DFT results

Compound, Space group, Case, Method, Remark, Result, experiment
MoOI₄, P1, -, rev-vdW-DF2, -, density of states within about 0.4 eV of the Fermi level 0.571 states/eV per atom, -
D024 TiPt₃, -, "Pt-site Cd (Cd_Pt) (site 2 of 2), 2.78% Cd-doped", r²SCAN+SOC, -, density of states within about 0.4 eV of the Fermi level 0.539 states/eV per atom, -
BaZnBiSb, C2/m, "neutral Sb vacancy (V_Sb), 32-atom cell, μi = μi(pure element)", r²SCAN+D3(BJ), -, formation energy 2.37 eV, -
epsilon-gallium monoselenide, -, -, LC-ωPBE, -, calculated widest gap near the Fermi level 6.367 eV; calculated gap between filled and empty levels 6.367 eV, "band gap 2.1 eV (layered bulk, photoluminescence)"
Zr₃Ti₂NbSn₂Pb, Amm2, -, HSE03+SOC, doubtful: it includes the strain energy of another functional's geometry, energy of mixing from Zr3Ti3Sn2Pb and Zr3Nb3Sn2Pb in the P-62m structure -22.14 meV/atom, -
potassium tetrahydridoborate(100) surface, P4₂/nmc, 9.3 Å thick film, r2SCAN meta-GGA, -, surface energy 0.25 J/m2, -
Mg₃MnN₃, P3̄, "neutral H interstitial defect (Hᵢ), 42-atom cell, μi = μi(pure element)", r2SCAN meta-GGA, -, formation energy 0.24 eV, -
Ru2ZnO6, P42/mnm, -, DFT-LDA, "doubtful: the average over energy may be far from the value at the Fermi level itself, and can even change the other way", density of states within about 0.4 eV of the Fermi level 0.570 states/eV per atom, -
IrNi, R-3m, "(10-10) surface, 3.8 Å film", r2SCAN meta-GGA, -, magnetic moment 0.93 μB/atom, -
Pd2NiTe2, Ibam, -, PBEsol+DMFT, -, largest lasting moment of a d shell in the paramagnet 0.077 μB; largest instantaneous moment of a d shell 0.981 μB; mass enhancement of the quasiparticles 1.160, -
Bi₂Se₂S, C2/m, -, r²SCAN+D3(BJ), -, calculated band gap 0.61 eV, -
dinickel silicide(111) surface, Fm3̄m, 6.1 Å thick film, vdW-DF3-opt1, doubtful: it includes the strain energy of another functional's geometry, surface energy 1.64 J/m2, -
Lu3Sc3Al2N, Fmm2, -, PET-OMAD-S (machine-learned potential), -, transverse speed of sound in a polycrystal 2.582 km/s; elastic Debye temperature 313.0 K, -
Bi₅Se₈(001) surface, F4̄3m, 17.9 Å thick film, HSE06 hybrid DFT, -, density of states within about 0.2 eV of the Fermi level 0.319 states/eV per atom, -
Sn₂Ge₃C(112̄0) surface, P3m1, 7.9 Å thick film, HSE06 hybrid DFT, -, calculated smallest direct gap 0.383 eV, -
SmTlSe2, R-3m, "(11-20) surface, 4.2 Å film", r2SCAN meta-GGA, -, ionization potential 5.25 eV, -